Calculated properties

- Cr2In (I4/mmm): PET-OMat-S (machine-learned potential) enthalpy of formation 0.29 eV per atom
- zinc-blende GaP: PBE+D3(BJ) enthalpy of formation -0.39 eV per atom; vs expt.: formation enthalpy -103 kJ/mol (from red phosphorus, at 298 K, by solution calorimetry in liquid tin)
- PdPtSe2S2 (P-1): TPSS (remark: doubtful: it includes the strain energy of another functional's geometry) enthalpy of formation -0.17 eV per atom
- In2GaS4 (P3m1), ultrathin sheet, 1-layer slab: PBE+D3(BJ) enthalpy of formation -0.56 eV per atom
- PtPdGe2 (Pmc21): PET-OMAD-S (machine-learned potential) enthalpy of formation -0.52 eV per atom
- Hf3S4 (C2/m): PET-MAD-S 1.6 (machine-learned potential) enthalpy of formation -1.68 eV per atom
- BaSrZnWO6 (F-43m): WC enthalpy of formation -2.52 eV per atom
- YZrCo6B4 (P6/mmm): PBE enthalpy of formation -0.53 eV per atom
- Hf2TiCN2 (P3m1): PBE enthalpy of formation -1.48 eV per atom
- Ge7Si5 (C2): PBEsol enthalpy of formation 0.01 eV per atom
- Li3LaCSe (P3m1): PBEsol (remark: doubtful: it includes the strain energy of another functional's geometry) enthalpy of formation -0.57 eV per atom
- Cs3RbH4 (Pm-3m): PBE+D3 enthalpy of formation -0.18 eV per atom
- InGaNAs (R3m): LDA enthalpy of formation -0.21 eV per atom
- BaSrCd4P4 (C2/m): PBEsol enthalpy of formation -0.62 eV per atom
- CoNiAs2 (P-3m1): PET-OMat-S (machine-learned potential) enthalpy of formation -0.26 eV per atom
- scheelite-type BaWO4: TPSS (remark: doubtful: it includes the strain energy of another functional's geometry) enthalpy of formation -2.58 eV per atom; vs expt.: formation enthalpy -407.7 kcal/mol, or -2.947 eV/atom (298 K)
- InAlN2 (I-42d): r2SCAN (remark: doubtful: it includes the strain energy of another functional's geometry) enthalpy of formation -0.87 eV per atom
- InGaS2 (R3m), ultrathin sheet, 1-layer slab: PBEsol+D3 enthalpy of formation -0.59 eV per atom
- Na3LiTa2Nb2O12 (Cm): PBE enthalpy of formation -2.48 eV per atom
- eta2-AlCu (C2/m): r2SCAN enthalpy of formation -0.24 eV per atom; vs expt.: formation enthalpy -9.8 kcal/mol (298 K)
- Na2TiO3 (C2/c): WC (remark: doubtful: it includes the strain energy of another functional's geometry) enthalpy of formation -2.56 eV per atom; vs expt.: Na2TiO3 (phase not stated): formation enthalpy -380 kcal/mol (298 K)
- MnFe (P4/mmm): MACE-MPA-0 (machine-learned potential) enthalpy of formation 0.04 eV per atom
- Cd3PbSe4 (Pm-3m): SCAN (remark: doubtful: it includes the strain energy of another functional's geometry) enthalpy of formation -0.54 eV per atom
- Ce2TeI2 (R-3m): PBE+D3(BJ) enthalpy of formation -1.46 eV per atom